Calculated properties

Crystal	Symmetry	System	Functional	Remark	Result	expt.
PNBrCl	Cm, No. 8	SL with (m, n) = (2, 2)	HSE06+D3	-	conduction-band effective mass 2.12 m₀	-
CoNiInSb	Pmn2_1, No. 31	-	PBEsol	-	calculated electronic band gap 0.00 eV	-
K2AlRhSeS3	Cm	1 + 1 superlattice	PBEsol	-	shear modulus (VRH average) 36.34 GPa; polycrystalline Young's modulus (Hill) 90.96 GPa; highest Γ-point phonon frequency of the simulation cell 362.0 cm⁻¹; Poisson's ratio from the Hill-averaged bulk and shear moduli 0.252; longitudinal acoustic velocity (polycrystalline average) 5.324 km/s; v_t (polycrystal) 3.068 km/s	-
ScGaInAlN4	Pm, No. 6	SL with (m, n) = (1, 1)	rev-vdW-DF2	doubtful: it includes the strain energy of another functional's geometry	heat of formation -0.96 eV atom⁻¹	-
BaMgBiH	P4/nmm, No. 129	-	LDA	doubtful: it includes the strain energy of another functional's geometry	heat of formation -0.71 eV atom⁻¹	-
molybdenum diarsenide (MoAs2)	P6_3/mmc, No. 194	-	r2SCAN	-	volume 19.1 Å³/atom	MoAs2 (C2): volume = 16.77 Å³/atom (diffraction)
TaCoIr	Pmmm, No. 47	SL with (m, n) = (1, 1)	r2SCAN	-	average distance from Co to its 12 nearest neighbors 2.692 Å	-
VCuIn	P4/nmm, No. 129	-	r2SCAN	-	crystallographic density D_x 8.275 g/cm^3; mean nearest-neighbour distance 2.599 Å; unit cell dimension a 3.180 Å; unit cell dimension c 9.101 Å; average distance from In to its 14 nearest neighbors 2.928 Å	-
AgAu2InBi2	P-4m2, No. 115	-	r2SCAN	-	reflectance at 589 nm 70.78 %; 589 nm refractive index 1.813; k (589 nm) 4.111; k (193 nm) 1.807	-
AlInSe2	P4/mmm, No. 123	SL with (m, n) = (1, 1)	PBEsol	-	heat of formation -0.40 eV atom⁻¹	-
zirconium germanate (ZrGeO4)	Cmmm, No. 65	-	HSE06+BSE	-	index of refraction at 589 nm (excitons included) 2.138	-
Zr2NbVC2N2	Pmm2	1 + 1 superlattice	HSE03+SOC	-	volume 11.0 Å³/atom	-